Calculated properties

Experimentally, SrZrO3 (Pnma) has a volume of 13.79 Å³/atom (diffraction). When SrZrO3 (space group P4/mbm) is calculated with SevenNet-l3i5 (machine-learned potential), the volume is 14.4 A^3/atom. We ran DFT-PBEsol on PbCd3S4 (space group R3m) and found that its volume is 26.9 A^3/atom. When unstrained GdTiGe (I4/mmm) is measured, the saturation moment per atom is 2.333 μB (polycrystal, 10 K, saturation magnetisation). When GdTiGe (space group I4/mmm) (-3% biaxial (001) strain at constant perpendicular cell length) is calculated with DFT-r2SCAN, the magnetic moment is 2.98 μ_B/atom. When In3P2Sb (space group I-4m2) (fixed In3As2Sb cell) is calculated with MACE-MPA-0 (machine-learned potential), the modulus of rigidity (Hill average) is 21.34 GPa, the isotropic Young's modulus in the Voigt–Reuss–Hill (VRH) scheme is 54.19 GPa, the elastic modulus C11 is 72.33 GPa, the elastic modulus C12 is 17.15 GPa, the elastic modulus C13 is 29.26 GPa and the elastic modulus C33 is 57.34 GPa. When MnAu3B2C2 (space group P-6m2) is calculated with DFT (LDA), the crystallographic density Dx is 12.46 g/cm^3, the mean NN distance is 2.012 Å, the lattice constant a is 3.054 Å, the c is 11.40 Å and the average distance from the Au site to its 6 nearest neighbors is 2.424 Å. We ran PW91 on HfSiC2 (space group P6_3mc) and found that its hole effective mass mh* harmonically averaged over directions is 0.411 m₀. We ran PET-OMAD-S (machine-learned potential) on TaSiC2 (space group R3m) and found that its elastic modulus C44 is 56.04 GPa, its Poisson's ratio (Hill) is 0.311, its polycrystalline P-wave velocity is 6.381 km/s, its S-wave velocity of the polycrystalline material is 3.339 km/s and its Debye temperature ΘD from the average sound velocity is 483.2 K. When MoSi2-type Au2Al (space group I4/mmm) is calculated with DFT-r2SCAN, the lowest optical phonon frequency at Γ (imaginary shown as negative) is 86.28 cm-1. We ran SevenNet-0 (machine-learned potential) on AlNbO4 (space group Imm2) and found that its modulus of rigidity (Hill average) is 29.18 GPa, its isotropic Young's modulus in the Voigt–Reuss–Hill (VRH) scheme is 80.99 GPa, its Poisson's ratio (Hill) is 0.388, its polycrystalline P-wave velocity is 7.346 km/s, its S-wave velocity of the polycrystalline material is 3.143 km/s and its Debye temperature ΘD from the average sound velocity is 409.5 K. When a sheet of CdCl2 (in-plane uniaxial ε = +3%, ⊥ shortest lattice translation, other dimensions kept constant) is calculated with DFT (LDA), the ionization potential (IP) is 8.17 eV. When Fe2Co3Cu3 (space group P4mm) (+2.4% equibiaxial strain in (001)) is calculated with EAM (force field), the volume is 11.7 A^3/atom. Experimentally, unstrained SiO2 (β-quartz, P6222) has a = 4.997, c = 5.458 Å (high-temperature phase, listed with 575 C) and a density of 2.53 g/cm³. We ran DFT-r2SCAN on SiO2 (space group P6422) (+1% uniaxial strain along [11-20]) and found that its c is 5.515 Å, its crystallographic density Dx is 2.425 g/cm^3, its mean NN distance is 1.610 Å, its minimum first-shell coordination distance d_min of Si is 1.609 Å, its maximum first-shell Si–neighbour separation r_max is 1.611 Å and its strain averaged over the two transverse directions is -0.326 %. When Li2SrSnS4 (space group I-42m) is calculated with optB88-vdW, the conduction-band effective mass is 0.69 m₀. When Sr2RuNbO6 (space group P4/mmm) (+3% equibiaxial strain in (001)) is calculated with DFT-PBE, the lattice constant a is 4.154 Å, the c is 7.875 Å, the crystallographic density Dx is 5.686 g/cm^3, the mean NN distance is 2.160 Å, the minimum first-shell coordination distance d_min of Ru is 2.007 Å and the maximum first-shell Ru–neighbour separation r_max is 2.077 Å. When TiTaAl6 (space group C2/m) (+1% equibiaxial strain in (001)) is calculated with DFT-PBEsol, the density of states within about 0.2 eV of the Fermi energy is 0.305 states/eV per atom, the strain-induced change in total energy is 2.363 meV/atom and the average of the two in-plane principal stresses (tension taken as positive) is 2.493 GPa. When MgCdZnO3 (space group Cm) is calculated with HSE03, the computed direct gap Eg,dir is 2.191 eV. When HfSn3O8 (space group Cmmm) (at 4.5 GPa) is calculated with DFT-r2SCAN, the conduction-band effective mass is 0.24 m₀. When a sheet of MnSe is calculated with DFT-PBE (remark: not the ground state), the magnetic moment is 0.69 μ_B/atom. When MoZr5N6 (space group P-6m2) (on the lattice of HfZr5N6) is calculated with DFT-r2SCAN, the mean NN distance is 2.273 Å and the average distance from the Mo site to its 6 nearest neighbors is 2.235 Å. We ran PET-MAD-S 1.6 (machine-learned potential) on ordered Ta0.5Nb0.5C (space group P4/mmm) and found that its elastic modulus C44 is 86.13 GPa, its Poisson's ratio (Hill) is 0.260, its polycrystalline P-wave velocity is 6.121 km/s, its S-wave velocity of the polycrystalline material is 3.485 km/s and its Debye temperature ΘD from the average sound velocity is 515.4 K. In the lab, CoFe (Pm-3m) shows a volume of 11.66 Å³/atom (diffraction). We ran DFT-PBEsol on CoFe (space group Amm2) and found that its volume is 10.9 A^3/atom. We ran DFT-PBE on η2-AlCu (space group C2/m) and found that its density of states within about 0.2 eV of the Fermi energy is 0.217 states/eV per atom and its ΔE (vs. P-1 phase) is -0.89 meV/atom. When cubic CaRuO3 (space group Pm-3m) (on the lattice of SrRuO3) is calculated with DFT-PBEsol, the density of states within about 0.2 eV of the Fermi energy is 0.457 states/eV per atom, the degree of spin polarisation around EF is 0.61 % and the maximum local spin moment is 1.014 Bohr magnetons. We ran PBE+D3(BJ) on InGaTe2 (space group P63mc) and found that its crystallographic density Dx is 5.642 g/cm^3, its mean NN distance is 2.690 Å, its lattice constant a is 4.178 Å, its c is 17.12 Å and its average distance from the Te site to its 3 nearest neighbors is 2.768 Å.